* rhombohedral Cd5Zn2Te7 (#160): r2SCAN volume 33.3 Å³/atom
* rhombohedral Ti3MnS6 (#148): PBEsol magnetic moment 0.29 μB/atom
* triclinic C20H10Br8O4 (#2): r2SCAN+D3(BJ) (remark: doubtful: it includes the strain energy of another functional's geometry) formation energy -0.18 eV/atom
* monoclinic HfZrV2Se2Te6 (#6): rev-vdW-DF2 volume 26.1 Å³/atom
* monoclinic NbRh2Al5 (#8): PBEsol volume 14.9 Å³/atom
* orthorhombic ordered Cd0.6Hg0.4Te (#44): LDA (remark: doubtful: it includes the strain energy of another functional's geometry) formation energy -0.23 eV/atom
* rhombohedral SrMg2Sb2O8 (#148): MACE-MPA-0 (machine-learned potential) bulk modulus 40 GPa
* hexagonal Ba2CuAgSb2 (#187), +2% uniaxial strain along [11-20], other dimensions held: r2SCAN (remark: doubtful: the gap is so narrow that the bands may be crossed or inverted) calculated band gap 0.13 eV
* orthorhombic Ga5Al3AsSb7 (#25): PET-OMAD-S (machine-learned potential) bulk modulus 51 GPa
* orthorhombic Cs2MgCoAg2S4 (#21): SevenNet-0+D3(BJ) (machine-learned potential) formation energy -0.80 eV/atom
* orthorhombic InB3N2P2 (#25), -1.5% biaxial strain in the (010) plane: AK13 reflectance at 589 nm 28.42 %, refractive index at 589 nm 2.773, extinction coefficient at 589 nm 1.122, refractive index at 193 nm 2.300, extinction coefficient at 193 nm 0.752
* rhombohedral iron monoaluminide (#166): WC (remark: not the ground state) density of states within about 0.2 eV of the Fermi level 0.585 states/eV per atom, mean Fermi velocity 4.291 10⁵ m/s, spin polarisation near the Fermi level -41.63 %, largest spin moment on one atom 2.042 μB [experimental value: FeAl (Pm-3m): ordered moment = 0 μB (for Fe)]
* tetragonal ordered Ga0.2Al0.8As (#119), -1% uniaxial strain along [110]: HSE06 lattice constant a 4.000 Å, lattice constant c 28.45 Å, density 4.030 g/cm³, mean distance to the nearest neighbour 2.453 Å, shortest distance from Ga to its first shell of neighbours 2.457 Å, longest distance from Ga to its first shell of neighbours 2.457 Å
* CaSiF6 (R-3), +2% uniaxial strain along [0001], other dimensions held: HSE06+BSE binding energy of the lowest direct exciton 2.211 eV, reflectance at 589 nm 2.857 %, refractive index at 589 nm 1.407, refractive index at 193 nm 1.577, extinction coefficient at 193 nm 0.000
* GeTeSe (P-3m1): LDA density of states within about 0.4 eV of the Fermi level 0.541 states/eV per atom
* orthorhombic manganese disulfide (#42): r2SCAN+D3(BJ) magnetic moment 0.70 μB/atom